{"formula": "U3Si", "sg": "I4/mcm, tetragonal", "xc": "PBEsol", "lattice parameter a [Å]": 5.908, "lattice constant c [Å]": 8.428, "experiment": "a = 6.03, c = 8.696 Å (δ, tetragonal)"}
{"formula": "K2PdSe10", "sg": "Pbam, orthorhombic", "xc": "AM05", "lattice parameter a [Å]": 8.461, "b [Å]": 16.605, "lattice constant c [Å]": 11.264}
{"formula": "MnPS3", "sg": "C2/m", "xc": "B3LYP", "remark": "it relaxed far from the starting structure", "lattice parameter a [Å]": 6.192, "b [Å]": 10.724, "lattice constant c [Å]": 11.125, "lattice angle β [°]": 103.41, "experiment": "a = 6.083, b = 10.534, c = 6.801 Å (powder XRD refinement, on the paper's own axes)"}
{"formula": "SiI4", "sg": "Pa-3, cubic", "xc": "RPBE", "remark": "it relaxed far from the starting structure", "lattice parameter a [Å]": 14.568, "experiment": "a = 12.01 Å (cubic)"}
{"formula": "CePt2", "sg": "Fd-3m, cubic", "xc": "PBEsol", "lattice parameter a [Å]": 7.646, "experiment": "a = 7.723 Å (C15 Cu2Mg type)"}
{"formula": "hexagonal Ce2O3", "xc": "r2SCANh", "lattice parameter a [Å]": 3.870, "lattice constant c [Å]": 6.072, "experiment": "a = 3.891, c = 6.059 Å (hexagonal)"}
{"formula": "hexagonal Pd2Ge", "sg": "P-62m", "xc": "vdW-DF2", "lattice parameter a [Å]": 6.968, "lattice constant c [Å]": 3.692, "experiment": "a = 6.712, c = 3.408 Å (Fe2P type)"}
{"formula": "AuBe5-type ZrNi5", "sg": "F-43m", "xc": "r2SCAN+D4", "lattice parameter a [Å]": 6.631, "experiment": "a = 6.708 Å (powder, X-ray diffraction)"}
{"formula": "columbite NiNb2O6", "xc": "HSE06", "lattice parameter a [Å]": 14.066, "b [Å]": 5.695, "lattice constant c [Å]": 5.009, "experiment": "a = 14.023, b = 5.677, c = 5.018 Å (columbite, orthorhombic, 300 K, Pbcn setting, powder XRD, on the paper's own axes)"}
{"formula": "Te-I", "xc": "r2SCAN+D3", "lattice parameter a [Å]": 4.479, "lattice constant c [Å]": 5.932, "experiment": "a = 4.457, c = 5.927 Å (A8 (Se type), hexagonal, 298 K)"}
{"formula": "Rb(H2SeO3)(HSeO3)", "sg": "P2_12_12_1, orthorhombic", "xc": "HSE06+D3", "lattice parameter a [Å]": 5.891, "b [Å]": 6.220, "lattice constant c [Å]": 17.646, "experiment": "a = 5.899, b = 6.243, c = 17.909 Å (diffraction, on the paper's own axes)"}
{"formula": "zircon-type YVO4", "xc": "r2SCAN+D4", "lattice parameter a [Å]": 7.109, "lattice constant c [Å]": 6.276, "experiment": "a = 7.12, c = 6.29 Å (zircon)"}
{"formula": "B6P", "sg": "R-3m, rhombohedral", "xc": "optB88-vdW", "lattice parameter a [Å]": 5.995, "lattice constant c [Å]": 11.851, "experiment": "a = 5.984, c = 11.85 Å (boron carbide type, 300 K, X-ray diffraction)"}
{"formula": "natalyite (NaVSi2O6)", "xc": "HSE06+D3", "lattice parameter a [Å]": 9.577, "b [Å]": 8.632, "lattice constant c [Å]": 5.257, "lattice angle β [°]": 106.56, "experiment": "a = 9.634, b = 8.741, c = 5.296 Å (on the paper's own axes)"}
{"formula": "NdTe2", "sg": "P4/nmm, tetragonal", "xc": "r2SCAN", "lattice parameter a [Å]": 4.521, "lattice constant c [Å]": 9.140, "experiment": "a = 4.413, c = 9.026 Å (diffraction)"}
{"formula": "SbSeI", "sg": "Pnma, orthorhombic", "xc": "vdW-DF3-opt2", "lattice parameter a [Å]": 8.696, "b [Å]": 4.137, "lattice constant c [Å]": 10.486, "experiment": "a = 8.708, b = 4.131, c = 10.422 Å (on the paper's own axes)"}
{"formula": "Be", "sg": "P6_3/mmc, hexagonal", "xc": "BEEF-vdW", "lattice parameter a [Å]": 2.264, "lattice constant c [Å]": 3.554, "experiment": "a = 2.286, c = 3.583 Å (hcp, 291 K)"}
{"formula": "CaTa4O11", "sg": "P6322", "xc": "BLYP", "lattice parameter a [Å]": 6.338, "lattice constant c [Å]": 12.434, "experiment": "a = 6.217, c = 12.271 Å (X-ray diffraction)"}
{"formula": "AuTeI", "sg": "P21/c", "xc": "r2SCAN+rVV10", "lattice parameter a [Å]": 7.282, "b [Å]": 7.672, "lattice constant c [Å]": 7.309, "lattice angle β [°]": 105.50, "experiment": "a = 7.313, b = 7.624, c = 7.255 Å (crystal structure determination, on the paper's own axes)"}
{"formula": "PbB4O7", "sg": "Pmn2_1, orthorhombic", "xc": "r2SCAN", "lattice parameter a [Å]": 10.864, "b [Å]": 4.462, "lattice constant c [Å]": 4.251, "experiment": "a = 10.86, b = 4.463, c = 4.251 Å (293 K, diffraction, on the paper's own axes)"}
{"formula": "w-InN", "xc": "optB88-vdW", "lattice parameter a [Å]": 3.570, "lattice constant c [Å]": 5.780, "experiment": "a = 3.53, c = 5.69 Å"}
{"formula": "LuAu2", "sg": "I4/mmm, tetragonal", "xc": "optB88-vdW", "lattice parameter a [Å]": 3.677, "lattice constant c [Å]": 8.954, "experiment": "a = 3.623, c = 8.875 Å (MoSi2 type)"}
{"formula": "MoB-type WB", "xc": "HSEsol", "lattice parameter a [Å]": 3.107, "lattice constant c [Å]": 16.794, "experiment": "a = 3.115, c = 16.93 Å (α, MoB type)"}
{"formula": "Ba3P3O10Cl", "sg": "Pca21", "xc": "BLYP", "lattice parameter a [Å]": 14.682, "b [Å]": 5.752, "lattice constant c [Å]": 14.534, "experiment": "a = 14.277, b = 5.597, c = 14.159 Å (293 K, diffraction, on the paper's own axes)"}
{"formula": "KSi2P3", "sg": "C2/c, monoclinic", "xc": "LDA", "lattice parameter a [Å]": 10.030, "b [Å]": 10.028, "lattice constant c [Å]": 20.667, "lattice angle β [°]": 96.94}
{"formula": "Rh", "sg": "Fm-3m", "xc": "revTPSS", "lattice parameter a [Å]": 3.783, "experiment": "a = 3.796 Å (fcc, 293 K)"}
{"formula": "BaAl4Se7", "sg": "Pc, monoclinic", "xc": "BLYP", "lattice parameter a [Å]": 7.865, "b [Å]": 6.810, "lattice constant c [Å]": 15.391, "lattice angle β [°]": 120.63}
{"formula": "Tl4CdI6", "sg": "P4/mnc, tetragonal", "xc": "r2SCAN", "lattice parameter a [Å]": 9.286, "lattice constant c [Å]": 9.840, "experiment": "a = 9.222, c = 9.603 Å (diffraction)"}
{"formula": "KYbSiS4", "sg": "P2_1, monoclinic", "xc": "optB88-vdW", "lattice parameter a [Å]": 6.437, "b [Å]": 6.549, "lattice constant c [Å]": 8.488, "lattice angle β [°]": 108.01, "experiment": "a = 6.316, b = 6.557, c = 8.571 Å (single crystal, 298 K, single-crystal X-ray diffraction, on the paper's own axes)"}
{"formula": "RbCu2VS4", "sg": "Ama2, orthorhombic", "xc": "LDA", "lattice parameter a [Å]": 7.145, "b [Å]": 17.600, "lattice constant c [Å]": 5.267, "experiment": "a = 7.382, b = 18.187, c = 5.413 Å (293 K, diffraction, on the paper's own axes)"}
{"formula": "scheelite LiGdF4", "xc": "BLYP", "lattice parameter a [Å]": 5.315, "lattice constant c [Å]": 11.150}
{"formula": "CdP4", "sg": "P2_1/c, monoclinic", "xc": "optB88-vdW", "lattice parameter a [Å]": 5.309, "b [Å]": 5.200, "lattice constant c [Å]": 7.716, "lattice angle β [°]": 99.51, "experiment": "a = 5.27, b = 5.19, c = 7.66 Å (X-ray diffraction, on the paper's own axes)"}